Computed values

Calculations on HgV$_{2}$P$_{4}$O$_{14}$ (P-1) (-3% isotropic strain within the (010) plane) with SevenNet-l3i5 (machine-learned potential) yield a volume of 12.6 Å³ per atom. Experiment gives unstrained HgV2P4O14 (P-1) a volume of 12.29 Å³/atom (diffraction).
Calculations on TaSbO$_{5}$ (P2/m) (+0.8% isotropic strain within the (001) plane) with AM05 yield a volume of 14.2 Å³ per atom.
With DFT (PBEsol), we obtain for VNb$_{2}$CN$_{2}$ (P3m1) a volume of 10.1 Å³ per atom.
Calculations on YCr$_{2}$CdO$_{6}$ (Pm) with PBE+U yield a volume of 11.2 Å³ per atom.
With DFT (PBE), we obtain for Co2NiGe (Fm-3m) a volume of 11.4 Å³ per atom.
With DFT (PBE), we obtain for CdMnAsCl (R3m) (-2% isotropic strain within the (10-10) plane) (remark: not the ground state) a volume of 27.3 Å³ per atom.
With DFT (PBE), we obtain for Cd$_{2}$P$_{2}$O$_{7}$ (C2/m) a volume of 13.0 Å³ per atom. In experiments on Cd2P2O7 (P-1), the volume is 12.12 Å³/atom (292 K, diffraction).
With PET-OMat-S (machine-learned potential), we obtain for PtNiCu$_{2}$ (C2/m) a volume of 12.6 Å³ per atom.